Within HSE06@PBE, the (100) surface of anatase-type SnO2 (space group I41/amd) (8.0 Å film) is found to have a calculated minimum direct energy gap of 3.335 eV. Experimentally, bulk SnO2 (P42/mnm) has a band gap of 3.5 eV (approximate). Ga3AsSb2(1 1 0) surface (space group Cmc2_1, orthorhombic) (4.1-Å-thick slab) was studied in DFT-PBEsol, where its calculated minimum direct energy gap equals 1.668 eV. Within optB88-vdW, the (010) surface of Ta2O5 (space group Cmmm) (13.1 Å film) is found to have a calculated minimum direct energy gap of 2.056 eV. Experiment gives bulk Ta2O5 (Amm2) a band gap of 4.0 eV (powder, diffuse reflectance). ScAl3N4 (space group P3m1) was studied in DFT-HSE06, where its calculated minimum direct energy gap equals 4.279 eV. The (001) surface of rock-salt SnSe (space group Fm-3m) (12.0 Å film) was studied in RPBE, where its calculated minimum direct energy gap equals 0.794 eV. Measurements on bulk SnSe (orthorhombic, Pnma) find a smallest direct gap of 1.2 eV (300 K). Within SCAN, Sc3AlN4 (space group R-3m, rhombohedral) is found to have a calculated minimum direct energy gap of 1.932 eV. Within vdW-DF2, chalcopyrite InGaP2(1 1 0) surface (8.0-Å-thick slab) is found to have a calculated minimum direct energy gap of 1.601 eV. Measurements on bulk Ga0.5In0.5P (alloy, F-43m) find a band gap of 1.9 eV (298 K, direct, random alloy (disordered Ga/In)). Within DFT-PBEsol, Y2CoAgSb2(11-20) surface (space group R3m, rhombohedral) (4.6-Å-thick slab) is found to have a calculated minimum direct energy gap of 0.184 eV.